First-principles data

- Al₃PSb₂ (P3m1), +1.6% axial strain in the [0001] direction: DFT (r2SCAN) frequency of the lowest Γ-point optical mode (negative values denote imaginary frequencies) 39.04 cm⁻¹, average lattice thermal conductivity at 300 K 24.69 W m-1 K-1, in-plane (⊥ c) lattice thermal conductivity at 300 K 28.50 W m-1 K-1, direction-averaged lattice contribution to the thermal conductivity at 300 K with every element isotopically pure 25.20 W m-1 K-1
- TiSe₂ (R3m): r²SCAN+D3(BJ) density of states N(E) averaged over approximately E_F ± 0.2 eV 0.506 states/eV per atom, average Fermi velocity 1.374 10⁵ m/s
- Sn₅GeSi₃C (Cm), 0.5 GPa: DFT (r2SCAN) frequency of the lowest Γ-point optical mode (negative values denote imaginary frequencies) 54.68 cm⁻¹
- Lu₄N₂O₃ (C2/m): DFT-PBEsol mean atomic volume 14.3 A^3/atom
- AlTiTa (P4/nmm): MACE-MPA-0 (machine-learned potential) (remark: without LO-TO splitting) maximum zone-center phonon frequency (no LO-TO splitting) 271 cm⁻¹
- Sc₂MnNi₂Sn (P-3m1): MACE-MPA-0 (machine-learned potential) bulk modulus B 80 GPa
- MoAu₃Zn₂ (P4/mmm), with the lattice vectors of MoRh₃Zn₂: hybrid DFT (HSE06) density of states N(E) averaged over approximately E_F ± 0.2 eV 0.347 states/eV per atom
- Mg2Si (Fm-3m): r²SCAN0 calculated smallest direct gap 3.619 eV [experiment: smallest direct gap = 2.27 eV (antifluorite, E0 transition at k = 0, tentative assignment, electroreflectance)]
- NiAs-type ScTe (P6₃/mmc), +1% (11-20) biaxial strain: TPSS calculated bandgap energy 0.00 eV
- Ga₄Al₂N₃P₃ (P3m1): DFT (r2SCAN) frequency of the lowest Γ-point optical mode (negative values denote imaginary frequencies) 58.82 cm⁻¹
- BaSnSSe (Pmm2): DFT (r2SCAN) calculated bandgap energy 0.52 eV
- bct In: OFR2 mean atomic volume 25.6 A^3/atom [experiment: volume = 25.49 Å³/atom (diffraction)]
- HgCd₅S₃Se₃ (P3m1): DFT (r2SCAN) (remark: doubtful) average high-frequency dielectric constant 6.761, n_∞ (orientational average) 2.600
- CaAuCuSi₂ (F222): r²SCAN+D3(BJ) mean atomic volume 17.1 A^3/atom
- RhAg₅ (P4/mmm): DFT (r2SCAN) formation energy 0.11 eV atom⁻¹
- GaIn₄P₂As₃ (Imm2), +3% (001) biaxial strain: SevenNet-l3i5+D3(BJ) (machine-learned potential) frequency of the lowest Γ-point optical mode (negative values denote imaginary frequencies) 46.72 cm⁻¹
- ZnSiO₃ (Amm2): DFT-PBEsol mean atomic volume 13.0 A^3/atom [experiment: ZnSiO3 (C2/c): volume = 11.05 Å³/atom (diffraction)]
- Ta3Pd2 (I4/mmm), +1% biaxial strain in the (001) plane: hybrid DFT (HSE06) mean atomic volume 16.8 A^3/atom
- MoCu2 (P6/mmm): DFT (LDA) (remark: without LO-TO splitting) maximum zone-center phonon frequency (no LO-TO splitting) 264 cm⁻¹
- HfTi₂ZrN₄ (P3m1): DFT (r2SCAN) phonon contribution to the basal-plane electrical resistivity at 300 K 42.52 uOhm cm, 300 K lattice-scattering resistivity along c 12.76 uOhm cm, electron-phonon coupling parameter 0.489, electron MFP at 300 K 5.862 nm
- ZrVGa (I4/mmm): DFT (r2SCAN) mean atomic volume 17.2 A^3/atom
- Ga2AlN3 (P3m1): DFT-PBEsol calculated bandgap energy 2.30 eV [experiment: Ga2AlN3 (alloy, P63mc): band gap = 4.09 eV (film, photoluminescence peak)]
- PdSnS₃ (C2/m): r²SCAN+rVV10 formation energy -0.48 eV atom⁻¹
- Ge₃Si₇ (R3m), -0.75% (0001) biaxial strain: DFT-PBEsol mean atomic volume 20.5 A^3/atom